| compound | space group | case | functional | remark | result | experimental value |
|---|---|---|---|---|---|---|
| HfPtS₂Se₂ | Pm | - | PBE+D3(BJ) | - | bulk modulus 42 GPa | - |
| GaAlAsSb | R3m | +2% [0001] uniaxial strain, lateral dimensions fixed | PET-OMat-S (machine-learned potential) | - | energy relative to the unstrained cell 3.644 meV/atom; uniaxial stress, positive in tension 2.117 GPa | - |
| rock-salt InSb | Fm-3m | - | DFT (r2SCAN) | - | density of states within about 0.2 eV of the Fermi level 0.609 states/eV per atom; mean Fermi velocity 9.681 10⁵ m/s | - |
| lutetium orthoaluminate | P6₃/mmc | - | revPBE | - | energy of formation -3.10 eV per atom | - |
| thallous iodide | - | 2D slab | DFT (PBEsol) | - | mean electron mass 0.23 electron masses | - |
| TiVO4 | I-4m2 | started as I-4m2 | DFT (r2SCAN) | - | density of states within about 0.2 eV of the Fermi level 0.546 states/eV per atom; spin polarisation near the Fermi level 99.99 %; largest spin moment on one atom 0.857 μB | - |
| Sc₂Ge₂Se₅ | P-3m1 | - | HSEsol | - | calculated smallest direct gap 1.148 eV | - |
| SiSSe | P3m1 | - | PBE+D3(BJ) | - | shear modulus (Hill average) 31.72 GPa; Young's modulus (Hill average) 76.98 GPa; elastic constant C12 41.20 GPa; elastic constant C13 9.08 GPa; elastic constant C33 37.84 GPa | - |
| BaAg2GeS4 | I-42m | +1% biaxial strain in the (001) plane | HSE06@PBE | - | calculated band gap 1.49 eV | unstrained BaAg2GeS4 (I-42m): band gap 2.02 eV (powder, UV-Vis-NIR diffuse reflectance) |
| Sr₂BiNbO₆ | I4/m | - | hybrid DFT (HSE06) | - | calculated smallest direct gap 3.102 eV | - |
| lithium metatitanate | C2/c | -2.4% biaxial strain parallel to (001) | DFT (PBE) | - | longest distance from O to its first shell of neighbours 2.246 Å; strain normal to the (001) plane 0.941 % | - |
| Fe2IrB2 | Pnnm | - | DFT (PBE) | - | volume 9.6 Å³ per atom | - |
| WMo₃Se₃Te₅ | Pm | +3% biaxial strain parallel to (001) | DFT (r2SCAN) | - | calculated band gap 0.00 eV | - |
| Ba₄Y₂Mn₇O₁₅ | Cmmm | - | PBE+U | - | largest spin moment on one atom 4.410 μB | - |
| Fe₂Ni | Cmcm | - | SevenNet-l3i5 (machine-learned potential) | - | energy of formation -0.05 eV per atom | - |
| hexagonal tungsten mononitride | P-6m2 | - | DFT (PBEsol) | - | volume 10.1 Å³ per atom | volume 10.23 Å³/atom (diffraction) |
| ZrTa₃Si₄ | Pm | sheared by +5.4% between the [001] and [010] axes | DFT (PBE) | - | density of states within about 0.2 eV of the Fermi level 0.465 states/eV per atom | - |
| In₂GaAlO₆ | Cm | sheared by +6.75% between the [100] and [010] axes | HSE06@PBE | - | calculated smallest direct gap 3.162 eV | - |
| Cd₂SeTe | R3m | - | DFT (PBE) | - | transverse speed of sound in a polycrystal 1.559 km/s; elastic Debye temperature 161.9 K | - |
| chromium(VI) oxide | Ama2 | +1.6% biaxial strain in (010), no Poisson relaxation | PET-MAD-S 1.6+D3(BJ) (machine-learned potential) | - | energy relative to the unstrained cell 1.527 meV/atom; mean in-plane stress, positive in tension 1.039 GPa | - |
| zinc telluride | Cmcm | using the MnTe cell parameters | rSCAN | doubtful | density of states within about 0.4 eV of the Fermi level 0.185 states/eV per atom | - |
| PdMnSb | I-4m2 | using the CuMnSb cell parameters | WC | - | calculated band gap 0.00 eV | - |
| lonsdaleite (carbon) | P6₃/mmc | pressurized to 4 GPa | PBEsol+D3 | - | calculated band gap 2.99 eV | C (phase not stated) at ambient pressure: band gap 5.47 eV (indirect) |
| Sc₄AlN₅ | C2/m | +2% biaxial strain in (010), no Poisson relaxation | DFT (PBE) | - | energy relative to the unstrained cell 12.87 meV/atom; mean in-plane stress, positive in tension 9.254 GPa | - |
| ScCuFe₂S₄ | P4/mmm | - | DFT (PBE) | - | volume 16.1 Å³ per atom | - |
| Pt₃PdGeSi₃ | Pm | uniaxially strained by +1% along [010] | PET-OMat-S (machine-learned potential) | - | volume 15.7 Å³ per atom | - |
| cobalt monoaluminide | C2/m | spin-paired calculation | DFT (r2SCAN) | doubtful: it includes the strain energy of another functional's geometry | energy relative to the ferromagnetic start 70.34 meV per Co atom | - |
| MgZnO₂ | Cm | +1% biaxial strain parallel to (010) | DFT (PBEsol) | - | lattice constant a 11.88 Å; lattice constant b 3.235 Å; lattice constant c 7.698 Å; density 4.220 g/cm³; mean distance to the nearest neighbour 1.975 Å; shortest distance from Zn to its first shell of neighbours 1.973 Å | - |
| WMo₃C₄ | P6₃/mmc | - | DFT (r2SCAN) | - | density of states within about 0.4 eV of the Fermi level 0.329 states/eV per atom | - |
| Al₂PSb | R3m | Pm-type order, 50% pairs of dissimilar atoms | DFT (r2SCAN) | - | calculated band gap 0.78 eV | - |
| orthorhombic lithium magnesium nitride | - | -3% biaxial strain parallel to (100) | DFT (PBEsol) | - | longest distance from Mg to its first shell of neighbours 2.161 Å; strain normal to the (100) plane 1.663 % | - |
| Co₂Pd | Cmcm | spin-polarized, FM | DFT (LDA) | - | density of states within about 0.2 eV of the Fermi level 0.843 states/eV per atom; spin polarisation near the Fermi level -63.20 %; largest spin moment on one atom 1.750 μB | - |